First-principles data

1. Al1 Hf1 Ir1 Mg1 (F-43m): r2SCAN mean electronic dielectric constant ε_∞ 16.42, polarization-averaged long-wavelength refractive index 4.052, Δn (n_e − n_o) 0.000
2. Cd1 O1 Sc2 (R3m), at the lattice parameters of MgSc₂O: HSE03 D(E) averaged from about 0.2 eV below to about 0.2 eV above E_F 0.533 states/eV per atom, ⟨v_F⟩ 3.560 10⁵ m/s
3. Hf1 S4 Se2 Ta2 (P-3m1): r2SCAN (remark: doubtful: it includes the strain energy of another functional's geometry) E_f -1.28 eV/atom
4. Bi3 Ga3 In2 Sb2 (C2): HSE06 E_f -0.12 eV/atom
5. Ir2 Ni1 Pt1 (I-4m2), (001) plane strained biaxially by +1.5%: HSEsol (remark: without LO-TO splitting) top zone-centre optical mode 239 cm-1
6. Al1 Ga4 In1 P6 (P3m1): r²SCAN+SOC (remark: doubtful) electron effective mass m* 0.35 m₀
7. C4 Ta1 Ti2 W1 (P3m1), at the lattice parameters of TaWMo₂C₄: r²SCAN+SOC D(E) averaged from about 0.2 eV below to about 0.2 eV above E_F 0.507 states/eV per atom
8. ordered Sr₀.₂₅Ca₀.₇₅O (P-43m): PBEsol E_f -2.76 eV/atom
9. Pt4 Ti3 (I4/mmm), [100] axis strained by +1.6%, remaining dimensions unchanged: PBEsol (remark: without LO-TO splitting) top zone-centre optical mode 264 cm-1
10. Au1 Zn1 (Pmma): HSE06 (remark: doubtful) atomic volume 15.9 Å³ per atom; vs observed: Au1 Zn1 (Pm-3m): volume = 15.48 Å³/atom (diffraction)
11. Cr1 Ge2 (P6₂22): B3LYP calculated direct gap E_g,dir 1.502 eV
12. Cs1 O8 S2 Y1 (P-3m1): PBEsol E_f -2.20 eV/atom